Simulation summary

L12 LaPd3 by BLYP => lattice parameter a 4.331 Å [experiment: a = 4.234 Å (diffraction)]